{"compound": "wurtzite AlAs", "space_group": "P63mc", "measured": "AlAs (cubic, F-43m): band gap 2.16 eV (indirect)", "method": "WC", "calculated band gap [eV]": 1.61}
{"compound": "Ti2Ni2GeSi", "space_group": "P2_1/m, No. 11", "system": "biaxially strained by -1% in the (010) plane", "method": "DFT (LDA)", "volume [Å³/atom]": 12.6}
{"compound": "SbTaC2", "space_group": "R3m", "method": "PBE+D3(BJ)", "lowest optical phonon at the zone centre (negative if imaginary) [cm⁻¹]": 70.48, "mean electronic relative permittivity": 11.63, "long-wavelength refractive index (mean over directions)": 3.411}
{"compound": "InGaAsSb", "space_group": "P3m1, No. 156", "system": "biaxially strained by -3.6% in the (0001) plane", "method": "DFT-PBE", "volume [Å³/atom]": 28.5}
{"compound": "Pt3NiAl4", "space_group": "R3", "system": "+2% uniaxial strain along [1-100]", "method": "DFT-PBE", "remark": "doubtful", "density of states within about 0.2 eV of the Fermi level [states/eV per atom]": 0.191}
{"compound": "ordered Sc5Ge1.5Si1.5", "space_group": "P-62m, No. 189", "method": "DFT-PBE", "formation energy [eV/atom]": -0.81}
{"compound": "In3Cu5O4", "space_group": "C2/m, No. 12", "method": "MACE-MPA-0 (machine-learned potential)", "bulk modulus [GPa]": 58}
{"compound": "In7GaTeSe7", "space_group": "P3m1, No. 156", "system": "+3.6% shear deformation between [11-20] and [0001]", "method": "PBE+D3", "calculated smallest direct gap [eV]": 0.168}
{"compound": "Bi2ScAlO6", "space_group": "R3, No. 146", "method": "MACE-MPA-0 (machine-learned potential)", "remark": "without LO-TO splitting", "highest zone-center phonon frequency [cm-1]": 649}
{"compound": "cadmium telluride", "space_group": "P6_222, No. 180", "measured": "CdTe (F-43m): volume 34.01 Å³/atom (diffraction)", "method": "BLYP+D3(BJ)", "volume [Å³/atom]": 30.3}
{"compound": "ordered In0.5Ga0.5S", "space_group": "R3m, No. 160", "method": "PBE+D3(BJ)", "hole mass (harmonic mean over directions) [m_e]": 0.314, "shear modulus (Hill average) [GPa]": 19.78, "Young's modulus (Hill average) [GPa]": 49.12, "elastic constant C11 [GPa]": 90.21, "elastic constant C12 [GPa]": 25.96}
{"compound": "TiTaAl4", "space_group": "Imma, No. 74", "system": "+2.4% (100) biaxial strain, out-of-plane dimension fixed", "method": "SevenNet-0 (machine-learned potential)", "energy relative to the unstrained cell [meV/atom]": 13.02, "mean in-plane stress, positive in tension [GPa]": 5.215}
{"compound": "fluorite titanium dioxide", "space_group": "Fm-3m, No. 225", "measured": "TiO2 (P42/mnm): Poisson's ratio 0.28 (296 K, purity 99.6%, sample density 4.01 g/cm3)", "method": "DFT-PBEsol", "Poisson's ratio (Hill average)": 0.354}
{"compound": "Si3Ge2Sn", "space_group": "Imm2, No. 44", "system": "biaxially strained by -1% in the (001) plane", "method": "DFT-PBE", "longest distance from Sn to its first shell of neighbours [Å]": 2.608, "strain normal to the (001) plane [%]": 0.758}
{"compound": "WSeTe", "space_group": "P-6m2, No. 187", "system": "biaxially strained by -0.5% in the (0001) plane", "method": "DFT (LDA)", "calculated smallest direct gap [eV]": 0.712}
{"compound": "KLiPbN2", "space_group": "P-4m2, No. 115", "method": "PET-MAD-S 1.6 (machine-learned potential)", "elastic constant C44 [GPa]": 3.87}